First-principles data

When NaLaHf2O6 in Imm2 is calculated with DFT-PBEsol, the theoretical VBM–CBM gap is 4.15 eV. We ran DFT-PBE on the (11-20) surface plane of trigonal GaAl2PAs2 in P3m1, trigonal (4.0 Å film) and found that its theoretical VBM–CBM gap is 1.89 eV. When monoclinic TiSnSe4 (titanium tin selenide) in C2/m, monoclinic is calculated with vdW-DF-cx, the theoretical VBM–CBM gap is 0.00 eV. When the (110) surface of vacancy-ordered double perovskite Cs2PtBr6 in Fm-3m (3.8 Å film) is calculated with HSE06@PBE, the theoretical VBM–CBM gap is 2.93 eV. As measured, bulk Cs2PtBr6 (Fm-3m) has an optical gap of 1.88 eV (powder). When monoclinic Ge2BiSbS5 in Cm, monoclinic is calculated with DFT-r2SCAN, the theoretical VBM–CBM gap is 0.59 eV. When monoclinic Cd3HgZnTe5 (cadmium mercury zinc telluride) in Cm, monoclinic is calculated with HSE06@PBE, the theoretical VBM–CBM gap is 1.22 eV. We ran DFT (LDA) on the (11-20) surface plane of trigonal Ga2AlSb3 (gallium aluminum antimonide) in P3m1, trigonal (6.5 Å film) and found that its theoretical VBM–CBM gap is 0.00 eV. When tetragonal TiNbN2 (titanium niobium nitride) in P4/mmm, tetragonal is calculated with rVV10, the theoretical VBM–CBM gap is 0.00 eV. When a sheet of PbSnO2 is calculated with DFT-r2SCAN, the theoretical VBM–CBM gap is 2.78 eV. We ran DFT-PBEsol on the (110) surface of zircon-type LuVO4 in I41/amd (7.4 Å film) and found that its theoretical VBM–CBM gap is 2.62 eV. Experiment gives bulk LuVO4 (I41/amd) a band gap of 3.76 eV (optical absorption). We ran HSE06@PBE on the (110) surface plane of BCT-ZnO (17.6 Å film) and found that its theoretical VBM–CBM gap is 2.63 eV. In the lab, bulk ZnO (P63mc) shows a band gap of 3.37 eV (300 K). We ran DFT (LDA) on the (100) surface plane of bronze-phase TiO2 (5.9 Å film) and found that its theoretical VBM–CBM gap is 3.15 eV. In experiments on TiO2 (TiO2 (B), C2/m), the band gap is 3.0 eV (n-type). We ran PBEsol+D3(BJ) on the (11-20) surface plane of trigonal ordered ZnSe0.5Te0.5 in P3m1, trigonal (4.2 Å film) and found that its theoretical VBM–CBM gap is 2.72 eV. Experiment gives bulk ZnSe0.5Te0.5 (alloy, F-43m) a band gap of 2.12 eV. We ran HSE06@PBE on the (11-20) surface of InGaAl2P4 in P3m1 (7.8 Å film) and found that its theoretical VBM–CBM gap is 2.55 eV. When a sheet of BiSbSeTe2 in C2/m (1 layer) is calculated with PBE+D3(BJ), the theoretical VBM–CBM gap is 0.77 eV. We ran optB88-vdW on orthorhombic LiSi2N3 in Cmc21, orthorhombic and found that its theoretical VBM–CBM gap is 5.17 eV. As measured, it has an optical gap of 6.4 eV (the energy of exciton creation, at an unstated temperature, by diffuse reflectance). When the (010) surface plane of orthorhombic Ag3CuSn2 intermetallic in Immm, orthorhombic (6.3 Å film) is calculated with DFT-PBEsol, the theoretical VBM–CBM gap is 0.00 eV. We ran HSE06@PBE on a two-dimensional structure of trigonal Ge2SbInS5 in P3m1, trigonal (1 layer) and found that its theoretical VBM–CBM gap is 1.25 eV. When the (001) surface plane of tetragonal Co2Cu2Al intermetallic in I4/mmm, tetragonal (7.3 Å film) is calculated with DFT-PBEsol, the theoretical VBM–CBM gap is 0.00 eV. When cubic Ba2PbHfO6 (barium lead hafnium oxide) in Fm-3m, cubic is calculated with HSE06@PBE, the theoretical VBM–CBM gap is 4.09 eV. When Hf2Zr2CN3 in R3m is calculated with DFT-PBEsol, the theoretical VBM–CBM gap is 0.00 eV. We ran HSE06@PBE on the (110) surface plane of AlSb (aluminum antimonide) (17.6 Å film) and found that its theoretical VBM–CBM gap is 1.25 eV. Measurements on bulk AlSb (F-43m) find a band gap of 1.6 eV (300 K). We ran DFT (LDA) on a sheet of Janus PtSSe in P3m1 (2 layers) and found that its theoretical VBM–CBM gap is 0.32 eV. We ran RPBE on the (11-20) surface plane of rhombohedral ScAgS2 (scandium silver sulfide) in R3m, rhombohedral (7.4 Å film) and found that its theoretical VBM–CBM gap is 1.74 eV.